Formula & Space group & System & Functional & Calculated band gap [eV] & measured \\
\hline
Zr5NbC2N4 & Amm2 & - & optB86b-vdW & 0.0 & - \\
AlP (aluminum phosphide) & #136 & +1.5% (100) biaxial strain & r2SCAN+D3(BJ)-ATM & 1.9 & unstrained AlP (zincblende, F-43m): band gap = 2.42 eV (300 K, indirect) \\
Sn2F3I & Cmcm & - & DD-PBE0 & 3.7 & - \\
monoclinic indium germanate & - & applied [100]–[010] shear of +3.6% & DD-RSH-CAM & 5.6 & unstrained In2Ge2O7 (C2/m): band gap = 4.43 eV \\
SnZn4Se4Te & R3m & - & r2SCAN+rVV10 & 1.1 & - \\
Na$_2$BiSbSe$_4$ & #10 & - & GGA-PBEsol & 0.7 & - \\
ordered ZnSe$_{0.4}$Te$_{0.6}$ & #119 & - & HSE & 2.0 & - \\
Mg3Cu2Se5 & R-3m & - & GGA-PBEsol & 0.0 & - \\
AgBO$_2$ (silver metaborate) & #15 & - & r2SCAN+rVV10 & 2.0 & - \\
wurtzite cadmium telluride & - & +1% uniaxial deformation along [0001], cell otherwise fixed & sX-LDA & 1.3 & CdTe (P63mc): band gap = 1.47 eV (film, UV-Vis absorption) \\
ZrTiN$_2$O & #42 & - & r²SCAN & 1.4 & - \\
InAl$_3$P$_3$Sb & #156 & at the lattice parameters of InGa$_3$P$_3$Sb & r2SCAN+rVV10 & 0.7 & - \\
ordered Cs$_{0.4}$Li$_{0.6}$I & #12 & P = 8 GPa & optB88-vdW & 3.4 & - \\
orthorhombic RuCoMn2Y2Ge4 & C222 & - & HSE & 0.0 & - \\
BaLa$_2$ZnSe$_5$ & #140 & at the lattice parameters of BaLa$_2$ZnS$_5$ & r²SCAN & 1.1 & - \\
PbSn$_3$Se$_2$S$_2$ & #65 & - & WC & 0.0 & - \\